TaW3Mo (Fmm2, #42) was studied in optB86b-vdW, where its density of states within about 0.4 eV of the Fermi level equals 0.482 states/eV per atom.

the Ti2Te3(010) surface (C2/m, #12) (7.5 Å slab) was studied in HSE12s, where its computed band gap equals 0.8 eV.

Neutral antisite Nb on the W sublattice (next to 4 Nb and 4 W) in NbW3 (Fm-3m, #225) (32-atom simulation cell) was studied in hybrid DFT (HSE06), where its density of states within about 0.4 eV of the Fermi level equals 0.352 states/eV per atom.

Within DFT (LDA), As substituting for S (next to 2 Hf and 1 Sn) in HfSnS4 (C2/m) (1 in 24) (remark: doubtful: it includes the strain energy of another functional's geometry) is found to have a substitution energy of 2.7 eV.

Within DFT (r2SCAN), Mo at the vanadium position in Ag3VTe4 (Pmn21, #31) (1 in every 4 substituted) is found to have a lattice constant a of 8.754 Å, a lattice constant b of 7.631 Å, a lattice constant c of 7.422 Å, a mean distance from the doped site to its 4 nearest neighbours of 2.555 Å and a change in volume per atom of 0.773 %.

Ag at the Zn position (site 1 of 3) in Ca2PdZn4Si3 (P-4m2, #115) (1 in every 12 substituted) was studied in r²SCAN+rVV10, where its substitution energy equals 0.3 eV.

Sr2MgZnBi4 (C2, #5) was studied in r²SCANh+SOC, where its computed widest gap near the Fermi level equals 0.465 eV and its computed gap between filled and empty levels equals 0.465 eV.

The (100) surface of Ta5Mo2 (I4/mmm) (4.8 Å film) was studied in hybrid DFT (HSE06) (remark: doubtful: it includes the strain energy of another functional's geometry), where its surface energy equals 3.1 J/m2.

A neutral Sb vacancy (next to 3 Sn) in BaGaSnSb3 (P21/m, #11) (24-atom supercell, referenced to the pure elements) was studied in r²SCAN+SOC (remark: doubtful: it includes the strain energy of another functional's geometry), where its formation energy equals 1.4 eV.

Within DFT-PBEsol, the Mn5Ir(10-10) surface (P-62m, #189) (3.8 Å slab) (remark: doubtful) is found to have a net magnetic moment of 1.0 μB/atom.

Y2NbVSe8 (I-4, #82) was studied in TM (remark: doubtful: the cell and its end members may not have kept one structure), where its energy of mixing from YVSe4 and YNbSe4 in the I41/a structure equals 2.736 meV/atom.

SrSe2 (C2/c) was studied in HSEsol, where its computed band gap equals 1.4 eV.

Within DFT-PBEsol, the Hf4NiSi(101) surface (P4/mcc, #124) (8.0 Å slab) is found to have a density of states within about 0.2 eV of the Fermi level of 0.965 states/eV per atom.

Within hybrid DFT (HSE06), K substituting for Sr in SrZnF5 (C2/c) (1 in 4) (remark: doubtful: the average over energy may be far from the value at the Fermi level itself, and can even change the other way) is found to have a density of states within about 0.4 eV of the Fermi level of 0.386 states/eV per atom.

Within DFT (LDA), the MgZr3Ti2(110) surface (P4/mmm, #123) (8.5 Å slab) (remark: doubtful: it includes the strain energy of another functional's geometry) is found to have a surface energy of 1.8 J/m2.

A neutral Rb vacancy in RbTl3I4 (Cmmm, #65) (32-atom supercell, referenced to the pure elements) was studied in hybrid DFT (HSE06) (remark: doubtful: it includes the strain energy of another functional's geometry), where its formation energy equals 4.2 eV.

Bi5SbS2Te7 (Cm) was studied in MACE-MPA-0+D3(BJ) (machine-learned potential) (remark: without LO-TO splitting), where its highest zone-center phonon frequency equals 219 cm-1.

Within HISS, the EuHg(110) surface (Pm-3m, #221) (10.7 Å slab) is found to have a spin polarisation near the Fermi level of -9.13 % and a largest spin moment on one atom of 7.069 μB.

P at the O position in Ba2ZrSnO6 (Fm-3m, #225) (1 in every 24 substituted) was studied in DFT-PBEsol, where its computed widest gap near the Fermi level equals 2.487 eV and its computed gap between filled and empty levels equals 0.000 eV. When undoped BaZr0.5Sn0.5O3 (alloy, Pm-3m) is measured, the band gap is 4.2 eV (UV-vis diffuse reflectance at room temperature).

the YIr2GaSi(100) surface (P4/nmm, #129) (10.2 Å slab) was studied in DFT (r2SCAN), where its density of states within about 0.2 eV of the Fermi level equals 0.604 states/eV per atom.

Within HSE12s, Rh4PtAl5 (P4/mmm) is found to have a density of states within about 0.4 eV of the Fermi level of 0.225 states/eV per atom.

Within DFT (LDA), the NaZrS2(11-20) surface (R-3m, #166) (5.4 Å slab) (remark: doubtful: it includes the strain energy of another functional's geometry) is found to have a surface energy of 0.9 J/m2.

Within HSEsol, W2VSnS8 (Imm2, #44) is found to have a density of states within about 0.4 eV of the Fermi level of 0.137 states/eV per atom, a spin polarisation near the Fermi level of 36.59 % and a largest spin moment on one atom of 1.275 μB.

Within MACE-MPA-0 (machine-learned potential), potassium hydrogen selenite (KHSeO3) (P-1, #2) is found to have a volume of 16 Å³/atom.

Within DFT-PBEsol, the Sn5Se4(010) surface (P21/c, #14) (5.7 Å slab) (remark: doubtful) is found to have a work function of 4.6 eV.

Within hybrid DFT (HSE06), Zr at the Nb position in Nb4FeP (P4/mcc, #124) (1 in every 16 substituted) is found to have a substitution energy of 0.0 eV.

Within DFT (r2SCAN), a slab cut parallel to the (001) plane of ScPdIn2 (~11 Å thick, indexed on the ordered crystal's axes, outermost In replaced by Al) is found to have a work function of 4.2 eV.

Within DFT (r2SCAN), the ordered Cd0.6Zn0.4S(100) surface (Imm2, #44) (7.9 Å slab) is found to have a computed band gap of 2.3 eV.

Within DFT (r2SCAN), neutral antisite Ta on the Ru sublattice (next to 8 Ru and 4 Ti) in TiTaRu6 (P4/mmm, #123) (32-atom simulation cell) is found to have a density of states within about 0.4 eV of the Fermi level of 1.019 states/eV per atom.

the W2Cr(001) surface (Cmcm, #63) (4.3 Å slab) was studied in DFT (LDA), where its work function equals 4.9 eV.

Within hybrid DFT (HSE06), a (100) slab of bismuth indate (BiInO3) (Pna21, #33) (6.0 Å slab) is found to have an electron affinity of 3.1 eV.

the Sr2ZnPAs(110) surface (Cmc21, #36) (12.2 Å slab) was studied in r²SCAN+D3(BJ)-ATM, where its computed band gap equals 1.0 eV.